W6Co6C (Fd-3m): calculated and measured properties

### Lattice constant a
| source | value | notes |
|---|---|---|
| lab | 10.897 Å | - |
| GGA-PBE | 10.88 Å | calculated |

### Debye temperature
| source | value | notes |
|---|---|---|
| lab | 402 K | calorimetric, T^3 term of low-temperature specific heat |
| r²SCAN | 402 K | calculated |